DFT results

We ran HSE12s on hexagonal Al1 Au1 Ti1 (#194) and found that its calculated Eg is 0.0 eV. We ran rVV10 on monoclinic Pt2 Te3 (#12) and found that its electronic density of states near the Fermi level (within about 0.4 eV) is 0.382 states/eV per atom. When B19 TiPd is calculated with DFT (r2SCAN), the volume per atom is 15 Å³/atom. Experimentally, TiPd (Pm-3m) has a volume of 16.08 Å³/atom (diffraction). We ran PET-MAD-S 1.6 (machine-learned potential) on tetragonal Al1 Au1 (#140) and found that its enthalpy of formation is -0.3 eV/atom. In experiments on Al1 Au1 (phase not stated), the formation enthalpy is -77.4 kJ/mol (assumed ordered). We ran DFT (r2SCAN) on monoclinic Co5 In2 Ni1 (#8) and found that its magnetic moment is 1.2 μB per atom. We ran DFT (PBEsol) on a Ba atom occupying a La lattice site in monoclinic La1 Ru1 Si2 (#11) (substituted fraction x = 1/8) and found that its ΔE_sub is 1.6 eV. When tetragonal Ni4 Pd3 Pt1 (#139) is calculated with PET-OMat-S (machine-learned potential), the bulk modulus is 185 GPa. We ran WC on the (010) surface of monoclinic Au3 Pd2 Sn2 (#12) (8.7 Å thick layer) and found that its surface energy per unit area is 1.3 J m-2. When neutral Mg on the Zn site in trigonal Mg7 Zn1 (#156) (Mg-rich case, periodic cell with 72 atoms) is calculated with SevenNet-l3i5 (machine-learned potential), the defect formation energy is 0.0 eV. We ran DFT (r2SCAN) on the neutral In vacancy (site 4 of 6) in triclinic As6 Ga1 In6 P1 (#1) (42-atom supercell, referenced to the pure elements) and found that its defect formation energy is 3.9 eV. When Mg2LaPd (Cmcm) is calculated with DFT (r2SCAN), the cell length a is 4.334 Å, the b-axis lattice constant is 10.49 Å and the c lattice constant is 8.362 Å. When neutral Sb on the Pd site (11-fold site) in hexagonal Ba1 Pd6 Sb4 (#187) (33-site supercell) is calculated with DFT (r2SCAN), the electronic density of states near the Fermi level (within about 0.4 eV) is 0.407 states/eV per atom. When the (010) surface of orthorhombic Bi1 Ca1 Cu1 (#62) (6.9 Å thick layer) is calculated with DFT (PBEsol), the VBM depth below vacuum is 3.8 eV. When the (0001) surface of rhombohedral Cu3 Mg1 Ni2 (#166) (12.5 Å thick layer) is calculated with r2SCAN+rVV10 (remark: doubtful), the electronic density of states near the Fermi level (within about 0.2 eV) is 0.712 states/eV per atom. When a Hg atom occupying an In lattice site in tetragonal In1 Ir1 Y2 (#123) (substituted fraction x = 1/8) is calculated with MS0, the electronic density of states near the Fermi level (within about 0.4 eV) is 0.525 states/eV per atom. When the (001) surface of tetragonal barium molybdate (9.5 Å thick layer) is calculated with HISS, the calculated Eg is 6.4 eV. As measured, bulk BaMoO4 (scheelite, I41/a) has an optical gap of 4.3 eV (powder, solid-state synthesis at 900 C, crystallite size 154 nm, UV-Vis absorption). When monoclinic Cd2 Hg3 S2 Te6 Zn3 (#5) is calculated with DFT (r2SCAN), the volume per atom is 30 Å³/atom. When CaHgBr2 (R-3m) is calculated with DFT (r2SCAN), the hole conductivity effective mass (directional harmonic mean) is 1.750 m0, the arithmetic mean of the Voigt and Reuss shear moduli is 5.06 GPa, the Young's modulus (Voigt–Reuss–Hill average) is 12.73 GPa, the C11 is 25.64 GPa and the C12 is 5.90 GPa. When monoclinic antimony selenide (Sb2Se3) (#12) is calculated with rev-vdW-DF2, the volume per atom is 27 Å³/atom. When Sb2Se3 (Pnma) is measured, the volume is 27.09 Å³/atom (diffraction). We ran DFT (PBEsol) on the (110) surface of Fe3Ge (Fm-3m) (4.0 Å film) and found that its calculated Eg is 0.0 eV. We ran DFT (r2SCAN) on the neutral H vacancy in cubic Co1 H6 K1 Rb2 (#225) (40-atom supercell, referenced to the pure elements) and found that its defect formation energy is 1.2 eV. When tetragonal Ba1 Ir1 Ni1 Si2 (#119) is calculated with MACE-MPA-0 (machine-learned potential), the enthalpy of formation is -0.6 eV/atom. We ran HISS on a Nb atom occupying a Hf lattice site in cubic Hf1 V4 Zr1 (#216) (substituted fraction x = 1/4) and found that its electronic density of states near the Fermi level (within about 0.4 eV) is 1.448 states/eV per atom. When the (11-20) surface of trigonal Cd1 Mg2 Se4 Zn1 (#156) (10.4 Å thick layer) is calculated with DFT (r2SCAN), the surface energy per unit area is 0.4 J m-2. When the (100) surface of RuN2 (Pnnm) (10.2 Å film) is calculated with DFT (PBEsol), the mean nearest-neighbor separation is 1.517 Å, the vertical distance between the film's topmost and bottommost nuclei is 8.643 Å and the minimum atomic pair distance r_min is 1.216 Å. We ran TASK on the (10-11) surface of hexagonal dihafnium sulfide (Hf2S) (#194) (11.2 Å thick layer) and found that its work function Φ is 3.8 eV. We ran DFT (PBEsol) on the (100) surface of orthorhombic Al2 Au1 Ti3 (#65) (7.8 Å thick layer) and found that its surface energy per unit area is 1.9 J m-2. We ran HSE06+D3(BJ) on P substituting for S (site 3 of 5) in NbW3S5Te3 (P3m1) (1 in 15) and found that its ΔE_sub is 1.5 eV. When the (100) surface of MoAl4 (I4/m) (16.4 Å film) is calculated with DFT (r2SCAN), the work function Φ is 4.6 eV. When an Au atom occupying a Ru lattice site in rhombohedral Ga2 Ru1 Sc4 Zn1 (#166) (substituted fraction x = 1/4) is calculated with DFT (PBEsol), the ΔE_sub is -0.5 eV. We ran PBE0 on the neutral Cd vacancy in wurtz-stannite Li2CdGeS4 (32-site supercell) and found that its calculated widest DOS gap near the Fermi level EF is 1.900 eV, its calculated E_LUMO − E_HOMO is 1.897 eV, its total magnetization of the cell is 2 Bohr magnetons and its largest local spin magnetic moment μ_spin is 0.507 Bohr magnetons. Experimentally, undoped Li2CdGeS4 (Pmn21) has an optical gap of 3.1 eV (diffuse-reflectance spectroscopy). We ran DFT (PBEsol) on Hf4Mn3Ir (Pmmm) and found that its enthalpy of formation is -0.4 eV/atom.